DFT-r2SCAN predicts that AuSmGe (P63mc, no. 186) has a cell volume per atom of 21.9 Å3/atom.
r2SCAN+rVV10 predicts that Sn16In31NbS16 (P2, no. 3) has a computed band gap of 0.00 eV.
r2SCAN+rVV10 predicts that the (110) surface of BeAl2SiN4 (Pc) (remark: may be polar) has a surface energy per unit area of 2.60 J m⁻².
DFT-PBEsol gives the (10-12) facet of Nb2CP MAX phase a surface energy per unit area of 2.37 J m⁻².
r2SCAN+rVV10 predicts that Ca2SiO4 (Imma, no. 74) has a cell volume per atom of 12.4 Å3/atom. In experiments on Ca2SiO4 (P21/c), the volume is 12.32 Å³/atom (diffraction).
DFT-r2SCAN gives the (111) facet of Ni5Ge3 (C2/c, no. 15) (no spin) a work function φ of 4.79 eV.
RPBE predicts that CaPd6In6 (Immm) has an Ead of H using RPBE of -0.07 eV and a difference in energy of adsorption (H minus S) at the GGA-RPBE level of 1.28 eV.
r2SCANh gives MoW16Sc15N48 (P1, no. 1) an enthalpy of formation of -1.04 eV atom⁻¹.
DFT-r2SCAN gives langasite-type Zn3La3Ge2SbO14 a net magnetic moment μ of 0.00 μ_B/atom.
DFT-r2SCAN predicts that InCu2BS4 (I-4, no. 82) has an ε∞ (r2SCAN) of 7.72.
DFT-r2SCAN predicts that the (100) facet of Be2ZnS3 (Fdd2, no. 43) has a surface energy per unit area of 0.61 J m⁻².
DFT-r2SCAN predicts that the (111) facet of Ru2CoMn3As3 (Amm2, no. 38) has a surface energy per unit area of 1.24 J m⁻².
DFT-HSE06 predicts that Cs4ZrTe4 (P-1) has a computed direct band gap of 2.93 eV.
r2SCAN+rVV10 gives the (114) surface of MgZn3Te4 (P-4m2) a surface energy per unit area of 0.44 J m⁻².
DFT-r2SCAN predicts that Ta2Ru3 (I4/mmm) has a volumetric mass density of 14.16 g/cc, a formation energy with respect to competing phases of 102 meV atom⁻¹, an E_coh per atom of 7.24 eV atom⁻¹ and a density of states at the Fermi energy of 0.51 per eV per atom.
DFT-r2SCAN predicts that InBiBa2S5 (Cmc21, no. 36) has a volumetric mass density of 5.04 g/cc, a formation energy with respect to competing phases of -17 meV atom⁻¹ and an E_coh per atom of 4.11 eV atom⁻¹. Measurements on it find a density of 5.118 g/cm³ (single crystal, 293 K, X-ray density, single-crystal X-ray diffraction).
DFT-r2SCAN predicts that the (010) surface of Au8Sn3 (P-1) has a surface energy per unit area of 0.60 J m⁻².
r2SCAN+rVV10 predicts that In8As7N (F-43m, no. 216) has an enthalpy of formation of -0.25 eV atom⁻¹.
DFT-r2SCAN predicts that an interstitial B atom (B_i) in Mo4N3 (Imm2, no. 44) has a binding energy of an extra boron atom to the host lattice of -1.16 eV, a relaxation volume of one B interstitial of 7.7 Å^3 and a change in total magnetization of the cell upon insertion of one B atom of 0.00 μ_B.
DFT-r2SCAN gives GaTiZr2C2 (P63/mmc, no. 194) an elastic shear modulus of 113 GPa and a Young modulus of 275 GPa.
DFT-r2SCAN predicts that the (10-10) facet of WC-type HfS has a r2SCAN molecular adsorption energy of CH4 of -0.33 eV.
DFT-r2SCAN predicts that C6N16 (P63/m, no. 176) has a cell volume per atom of 12.9 Å3/atom. As measured, it has a volume of 12.27 Å³/atom (190 K, diffraction).
DFT-r2SCAN gives the (0001) facet of Nb3O (R-3c, no. 167) (remark: on (0001), next to Nb) a kinetic barrier to dissociative adsorption of CH4 gas with the r2SCAN meta-GGA of 0.237 eV, a DFT-r2SCAN transition-state energy for bond cleavage in CH4 of 0.24 eV and a r2SCAN final-state (FS) energy of CH4 split into neighbouring adsorbates of -1.43 eV.
HSE06 with spin-orbit coupling gives BiSbSi2Te6 (R3, no. 146) a computed band gap of 0.48 eV.
r2SCAN+rVV10 gives V2Ti2C3 (R-3m, no. 166) a K0 of 246 GPa.
DFT-r2SCAN gives Mn3Mg2O8 (C2/m, no. 12) a largest local moment of 2.52 μ_B, a μ_0M_s of 0.00 T and a min(E_non-FM) − EFM of -11 meV per magnetic atom.
r2SCAN+rVV10 gives Mn3N (P6322) a K0 of 98 GPa.
DFT-r2SCAN gives the (010) facet of ZrSi2-type HfGe2 a work function φ of 4.28 eV.
DFT-r2SCAN predicts that TcTa2 (I4/mmm, no. 139) has a volumetric mass density of 15.32 g/cc, an E_coh per atom of 7.84 eV atom⁻¹ and a density of states at the Fermi energy of 0.334 per eV per atom.
DFT-r2SCAN predicts that an interstitial S atom (S_i) in Nb4O5 (P42/nmc, no. 137) has a relaxation volume of one S interstitial of 19.0 Å^3 and a change in total magnetization of the cell upon insertion of one S atom of 0.46 μ_B.
DFT-r2SCAN gives the (100) facet of Cr2Ca3O7 (Cmc21, no. 36) a r2SCAN molecular adsorption energy of H2 of -0.09 eV.
DFT-r2SCAN gives Ta4Li2O11 (R-3c, no. 167) a cell volume per atom of 12.0 Å3/atom.